With LDA, we obtain for Ru₅Ir [P-6m2] (uniaxial [1-100] strain of +1.6%) (remark: doubtful: the k-mesh, or the interpolation on it, may be too coarse) a N(E) within ~0.2 eV of E_F of 0.808 states/eV per atom.
With PW91, we obtain for MnP-type NiSi [Pnma] a calculated bandgap energy of 0.00 eV. In experiments on it, the band gap is 0 eV (a metal, no gap).
Calculations on hexagonal cadmium(II) telluride (under biaxial strain of -2% in the (0001) plane) with PBEsol yield an electron band mass of 0.06 m_0. Experimentally, unstrained CdTe (phase not stated) has an electron mass of 0.096 m_e (zone-centre band edge, estimated for 0 K).
Calculations on ZrVCSi [R3m] with PET-OMat-S (machine-learned potential) yield a volume of 13.9 A^3/atom.
With r2SCAN, we obtain for Bi₂Os₂O₇ [Fd-3m] a volume of 12.7 A^3/atom.
With PBE, we obtain for Sn4Ge2SeTe5 [P3m1] a calculated direct gap E_g,dir of 0.409 eV.
With PBEsol, we obtain for RuIr [P4/mmm] a ΔE_f of -0.02 eV per atom.
Calculations on FePd [R-3m] (-1% biaxial strain in the (0001) plane) with PBEsol yield a net spin moment of 1.59 μ_B/atom. In experiments on unstrained Fe0.5Pd0.5 (alloy, Fm-3m), the saturation moment per atom is 1.604 μB.
Calculations on Ge4SSe2Te [C2/m] with PBEsol yield a mean distance between the germanium site and the 6 closest atoms of 2.798 Å.
Calculations on Ga₅PSb₄ [P4/mmm] with PET-OMAD-S (machine-learned potential) (remark: doubtful: it relaxed to a cell whose proportions differ from the given one's by over 8%) yield a ΔE_f of 0.15 eV per atom.
Calculations on alpha-zirconium nitride iodide with vdW-DF2 yield an electron band mass of 0.48 m_0.
Calculations on WMoS₄ [P-6m2] (uniaxial [11-20] strain of +2%) with PET-OMAD-S+D3(BJ) (machine-learned potential) yield a strain energy of 4.649 meV per atom and a uniaxial normal stress (compression negative) of 4.481 GPa.